First-principles data

At the DFT-r2SCAN level, SrTcO3 [Pm-3m] shows a largest atomic moment of 1.46 μB, a magnetisation of 0.00 T and a lead of parallel spins over the best other order of -440 meV per magnetic atom. In the lab, SrTcO3 (perovskite, Pnma) shows an ordered moment of 1.9 μB (powder, for Tc, earlier experiment).
At the DFT-r2SCAN level, ZnFe2S4 [I-4] shows a largest atomic moment of 3.41 μB, a magnetisation of 0.00 T and a lead of parallel spins over the best other order of -495.6 meV per magnetic atom.
At the DFT-r2SCAN level, TiNiAl [P-62m] shows a density of 5.33 g/cm³, an energy above competing phases of -4 meV/atom, a cohesive energy of 4.89 eV/atom and a states at Fermi level of 0.52 per eV per atom.
According to DFT-r2SCAN, beta-sodium ferrite has a largest altermagnetic splitting of 0.16 eV, a mean altermagnetic splitting of 0.022 eV and a lead of the best altermagnetic order over the best other of 88.3 meV per magnetic atom.